First-principles data

We ran r2SCAN meta-GGA on CdZnSi2As4 (space group I-4, No. 82) and found that its V/N is 23 A^3/atom.
When In2BiSe2S2 (space group Imma, No. 74) is calculated with SevenNet-0 (machine-learned potential), the V/N is 28 A^3/atom.
When Mg2Ag3In (space group P-3m1, No. 164) is calculated with DFT (PBEsol), the V/N is 18 A^3/atom.
We ran HSE06+D3(BJ) on In2Sb2TeS5 (space group Cm) and found that its V/N is 24 A^3/atom.
When Sc4TeS (space group Imma) is calculated with DFT (PBEsol), the V/N is 22 A^3/atom.
When ordered SnS1.5Se0.5 (space group C2/m, No. 12) is calculated with HSE06+D3, the V/N is 24 A^3/atom.
We ran HSE06 hybrid DFT on Ag2GeTe3 (space group Cc, No. 9) and found that its V/N is 31 A^3/atom.
When NbAu4Ag (space group P4/mmm, No. 123) is calculated with r2SCAN meta-GGA, the V/N is 17 A^3/atom.
We ran r2SCAN meta-GGA on tin dioxide (space group Pnma, No. 62) and found that its V/N is 12 A^3/atom. In the lab, SnO2 (P42/mnm) shows a volume of 11.91 Å³/atom (diffraction).
We ran r2SCAN meta-GGA on Ba2Sr2P2O (space group I4/mmm) and found that its V/N is 29 A^3/atom.
We ran EAM (force field) on MgZrCo (space group Cmcm, No. 63) (remark: doubtful: it relaxed to a cell whose proportions differ from the given one's by over 8%) and found that its V/N is 18 A^3/atom.
When Cu2SiSeTe2 (space group Cmc21) is calculated with r2SCAN meta-GGA, the V/N is 24 A^3/atom.
We ran DFT (PBEsol) on CuIr2Al4 (space group P4/mmm, No. 123) and found that its V/N is 15 A^3/atom.
When K3AgH4 (space group Imm2, No. 44) is calculated with DFT (PBEsol), the V/N is 19 A^3/atom.
We ran DFT (PBEsol) on avogadrite (KBF4) (space group Pnma) and found that its V/N is 14 A^3/atom. Experiment gives it a volume of 13.97 Å³/atom (diffraction).
When Si3Ge2C (space group Cmc2_1, No. 36) is calculated with vdW-DF3-opt1, the V/N is 17 A^3/atom.